DFT results

Compound; Symmetry; Case; Functional; Remark; Volume [Å³ per atom]; expt.
Cu2CdSnSeTe3; Cm; -; HSE06; -; 29.0; -
Ba2SrMg6N6; P-31m, #162; -; PET-OMat-S+D3(BJ) (machine-learned potential); -; 15.3; -
Zr2Co2Ag; Immm, #71; -0.75% (001) biaxial strain; HSE06; doubtful: it relaxed to a cell whose proportions differ from the given one's by over 8%; 17.5; -
CoCuIn2; Imm2, #44; -; PBEsol; -; 16.6; -
MgZnO2; R-3m, #166; [0001] axis strained uniaxially by +1.6%; LDA; -; 9.3; -
MgHfAu2Si2; P-6m2, #187; -; r2SCAN; -; 17.3; -
Ca3CdO4; Pmmm, #47; -0.5% (001) biaxial strain; r2SCAN; -; 13.5; -
MgS2; Pa-3, #205; -2% (001) biaxial strain; PET-OMAD-S (machine-learned potential); -; 18.1; -
Sc2GaN3; P-3m1, #164; +0.5% (0001) biaxial strain; CHGNet 0.3.0 (machine-learned potential); -; 11.0; -
Ca3SeSiC2; Cmmm; -; SevenNet-l3i5 (machine-learned potential); -; 26.4; -
Mo; Im-3m; -3% uniaxial strain along [001]; r2SCAN; -; 15.4; unstrained Mo (Im-3m): volume = 15.57 Å³/atom (diffraction)
GeTe3; P4/mmm, #123; -; MS-PBEl; -; 29.4; -
1T-PtSe2; P-3m1, #164; -; rVV10; -; 21.8; volume = 20.18 Å³/atom (diffraction)
Sr6AlFeO2; Fm-3m, #225; [111] axis strained uniaxially by -1%; PBEsol; -; 26.0; -
VMn3Sn2C2; P3m1, #156; -; PBEsol; -; 12.5; -
In3Al2GaSb6; P31m, #157; +1.5% (0001) biaxial strain; r2SCAN; -; 32.9; -